Simulation summary

ZrNb2CN2 in Imm2 | PBEsol+DMFT | largest lasting moment of a d shell in the paramagnet 0.082 μB | largest instantaneous moment of a d shell 1.628 μB | mass enhancement of the quasiparticles 1.080
orthorhombic Si3C2Ge in Imm2 | DFT-r2SCAN | energy of formation 0.1 eV per atom
trigonal Hf2TiSe3Te3 in P3m1 | r2SCAN+D3(BJ) | volume 27 Å³ per atom
rhombohedral V2CGa in R-3m | optB86b-vdW | energy of formation -0.5 eV per atom
tetragonal CaY2SnN in P4/mmm | DFT (LDA) | density of states within about 0.2 eV of the Fermi level 0.406 states/eV per atom
cubic BAs in F-43m, +1.5% uniaxial strain along [001] | DFT-r2SCAN | volume 14 Å³ per atom [experiment: unstrained BAs (F-43m): volume 13.63 Å³/atom (diffraction)]
TaZr2CN2 in I4mm | DFT-HSE06 (remark: doubtful: it includes the strain energy of another functional's geometry) | energy of formation -1.3 eV per atom
tetragonal PtNiAgAl3 in P4mm | DFT-PBEsol (remark: without LO-TO splitting) | top optical phonon 363 cm⁻¹